{"compound": "Nb2PdTe4", "space_group": "#12", "method": "HISS", "volume per atom [Å3/atom]": 24}
{"compound": "Fe2Co3PtNi2", "space_group": "Cmmm", "method": "EAM (force field)", "volume per atom [Å3/atom]": 11}
{"compound": "C2H7N3Se2", "space_group": "P-1", "method": "rVV10", "volume per atom [Å3/atom]": 11}
{"compound": "Ba2LaIrO6", "space_group": "#12", "system": "biaxially strained by +0.5% in the (001) plane", "method": "CHGNet 0.3.0 (machine-learned potential)", "volume per atom [Å3/atom]": 16}
{"compound": "Nb3TaVN5", "space_group": "#8", "method": "PET-OMAD-S (machine-learned potential)", "volume per atom [Å3/atom]": 10}
{"compound": "Ti6O", "space_group": "#163", "system": "biaxially strained by +2.4% in the (10-10) plane", "method": "GFN1-xTB (tight binding)", "volume per atom [Å3/atom]": 16, "experiment": "unstrained Ti6O (P-31c): volume = 15.49 Å³/atom (diffraction)"}
{"compound": "VFe2C", "space_group": "#33", "system": "-2.25% uniaxial strain parallel to [100]", "method": "SevenNet-0 (machine-learned potential)", "volume per atom [Å3/atom]": 10}
{"compound": "trizinc diantimonide (Zn3Sb2)", "space_group": "#164", "method": "GGA-PBEsol", "volume per atom [Å3/atom]": 22}
{"compound": "chromium(II) sulfide (CrS)", "space_group": "#194", "method": "HSE", "remark": "not the ground state", "volume per atom [Å3/atom]": 17, "experiment": "volume = 14.81 Å³/atom (diffraction)"}
{"compound": "C6NH6Br3", "space_group": "#11", "system": "biaxially strained by -3% in the (001) plane", "method": "r²SCAN+D3(BJ)", "volume per atom [Å3/atom]": 13, "experiment": "unstrained C6NH6Br3 (P21/m): volume = 14.00 Å³/atom (133 K, diffraction)"}
{"compound": "CoFe", "space_group": "#166", "method": "GGA-PBEsol", "volume per atom [Å3/atom]": 11, "experiment": "CoFe (Pm-3m): volume = 11.66 Å³/atom (diffraction)"}
{"compound": "C5H5ClIAs", "space_group": "#11", "method": "r²SCAN+D3(BJ)", "volume per atom [Å3/atom]": 17}
{"compound": "MoZrTi2O8", "space_group": "#89", "system": "under an applied pressure of 1.5 GPa", "method": "r²SCAN", "volume per atom [Å3/atom]": 10}
{"compound": "ordered InP0.4Sb0.6", "space_group": "#71", "method": "PET-MAD-S 1.6 (machine-learned potential)", "volume per atom [Å3/atom]": 25}
{"compound": "C14H4S12", "space_group": "#4", "system": "-0.8% uniaxial strain parallel to [100]", "method": "r²SCAN+D3(BJ)", "remark": "doubtful: the cell isn't fully relaxed", "volume per atom [Å3/atom]": 16, "experiment": "unstrained C14H4S12 (P21): volume = 16.21 Å³/atom (210 K, diffraction)"}
{"compound": "Ba2TiO3H", "space_group": "#71", "method": "BEEF-vdW", "volume per atom [Å3/atom]": 16}
{"compound": "V2Se3", "space_group": "#167", "method": "GGA-PBEsol", "remark": "not the ground state; doubtful", "volume per atom [Å3/atom]": 18}
{"compound": "RbKP6", "space_group": "P4/mcc", "method": "GGA-PBEsol", "volume per atom [Å3/atom]": 30}
{"compound": "Pb7SiC4", "space_group": "#156", "system": "under an applied pressure of 2 GPa", "method": "r²SCAN+rVV10", "volume per atom [Å3/atom]": 23}
{"compound": "CrCuPd6", "space_group": "#123", "method": "HSE", "remark": "not the ground state", "volume per atom [Å3/atom]": 15}
{"compound": "VPb", "space_group": "#198", "method": "GGA-PBEsol", "volume per atom [Å3/atom]": 19}
{"compound": "CaMgTi4O8", "space_group": "#38", "method": "r²SCAN", "volume per atom [Å3/atom]": 10}
{"compound": "NbCu3", "space_group": "Fm-3m", "method": "r²SCAN", "volume per atom [Å3/atom]": 13}
{"compound": "Sr2YBiO2Te3", "space_group": "#8", "method": "HSE", "volume per atom [Å3/atom]": 28}